{"compound": "monoclinic V3SeBr7", "space_group": "Cm", "method": "r²SCAN+U+rVV10", "energy of formation [eV per atom]": -1.0}
{"compound": "monoclinic Tl3CrCl5", "space_group": "C2/c", "system": "transition: Néel", "method": "r²SCAN+U+rVV10 fit to orders, mean field", "mean-field Néel temperature by the fit to orders [K]": 21}
{"compound": "3R-WSe2", "space_group": "R3m", "lab value": "WSe2 (P63/mmc): formation enthalpy = -185.3 kJ/mol (298 K)", "method": "r²SCAN+rVV10", "energy of formation [eV per atom]": -0.6}
{"compound": "trigonal Li4FeNiSi6", "space_group": "P-3m1", "method": "r2SCAN meta-GGA", "density [g/cm³]": 3.23, "energy above competing phases [meV/atom]": 42, "cohesive energy [eV/atom]": 3.90, "states at Fermi level [per eV per atom]": 0.24}